chalcopyrite copper gallium telluride | rVV10 | calculated minimum direct band gap: 0.214 eV [lab value: band gap 1.23 eV (chalcopyrite)]
BCT-zinc(II) oxide, under uniaxial strain of +1.6% in the [001] direction | evGW0@r2SCAN | calculated minimum direct band gap: 2.774 eV [lab value: unstrained ZnO (P63mc): band gap 3.37 eV (300 K)]
YSc2AlN4 in R3m | RS-DDH | calculated minimum direct band gap: 2.245 eV
PbSnS2 in R-3m | HISS | calculated minimum direct band gap: 0.327 eV
Pb8SSe6Te in Cmmm | HSE06 | calculated minimum direct band gap: 0.766 eV
CdMgSSe in R3m, +1.5% biaxial (0001) strain at constant perpendicular cell length | r²SCAN | calculated minimum direct band gap: 1.687 eV
Mg3BN3 in P63/mmc, +0.5% biaxial strain in the (11-20) plane | HSE06 | calculated minimum direct band gap: 2.598 eV | E_strained − E_unstrained: 0.188 meV atom⁻¹ | avg. in-plane stress (+ = tension): 0.981 GPa
LaO2 in C2/m | CAM-B3LYP | calculated minimum direct band gap: 8.877 eV
MgHg4S4Se in R3m | HISS | calculated minimum direct band gap: 1.195 eV
Bi2OS2 in P4/nmm | optB88-vdW | calculated minimum direct band gap: 1.030 eV [lab value: optical gap 0.99 eV (from a Tauc plot that assumes a direct transition, at an unstated temperature, by diffuse reflectance, on a powder)]
RbLiCdTe2 in I-4m2 | DD-PBE0 | calculated minimum direct band gap: 2.341 eV
AgNCO in P21/m, +2% biaxial strain in the (001) plane, other dimensions held | HSE06+D3 | calculated minimum direct band gap: 4.657 eV
CdZnIn4O8 in F-43m | rSCAN | calculated minimum direct band gap: 1.749 eV
gallium(II) sulfide (GaS) in R-3m | HSE06+D3(BJ) | calculated minimum direct band gap: 2.622 eV [lab value: GaS (3-layer polytype, R-3m): band gap 2.55 eV (film, room-temperature photoluminescence)]
CdGaAsS in R3m, +2% biaxial (0001) strain at constant perpendicular cell length | HSE12 | calculated minimum direct band gap: 1.465 eV
Al4PBiSb2 in R3m | HSE06 | calculated minimum direct band gap: 0.429 eV | hole eff. mass (directional harmonic avg.): 0.167 m_e